Lattice constant a, by material and method

Mo3P (I-42m). Calculations give 9.737 Å with DFT (PBEsol), 9.833 Å with DFT (PBE) and 9.804 Å with r2SCAN meta-GGA. In the lab it is 9.794 Å (α-V3S type) and 9.793 Å (173 K, diffraction).

1T-ZrS2 (P-3m1). Calculations give 3.595 Å with DFT-LDA, 3.676 Å with HSE06 hybrid DFT and 3.691 Å with r2SCAN meta-GGA. Experiment gives 3.66 Å (hexagonal), 3.662 Å (octahedral coordination), 3.663 Å (trigonal layered 1T, literature experiment) and 3.664 Å (single crystal, 290 K, single-crystal X-ray diffraction).

NdPt5 (P6/mmm). Calculations give 5.415 Å with DFT (PBE) and 5.335 Å with DFT (PBEsol). Measurements give 5.346 Å (diffraction) and 5.35 Å (quoted from Pearson's handbooks).

infinite-layer LaNiO2. Calculations give 3.883 Å with DFT (PBEsol), 3.947 Å with r2SCAN meta-GGA and 3.843 Å with DFT-LDA. Experiment gives 3.958 Å (infinite-layer tetragonal, 300 K, powder XRD).

delafossite YCuO2 (R-3m). Calculations give 3.522 Å with HSE06 hybrid DFT, 3.531 Å with r2SCAN meta-GGA and 3.552 Å with DFT (PBE). Measurements give 3.533 Å (delafossite) and 3.53 Å (3-layer polytype, powder).

BaSi2 (P4332). Calculations give 6.659 Å with DFT (PBEsol), 6.711 Å with HSE06 hybrid DFT and 6.736 Å with r2SCAN meta-GGA. Experiment gives 6.715 Å and 6.715 Å (SrSi2 type).

K3NaFe2O8 (P-3m1). Calculations give 5.771 Å with r2SCAN meta-GGA. In the lab it is 5.827 Å (glaserite type, powder X-ray diffraction).

FeB2 (P6/mmm). Calculations give 3.033 Å with DFT (PBEsol). Experiment gives 3.045 Å (diffraction).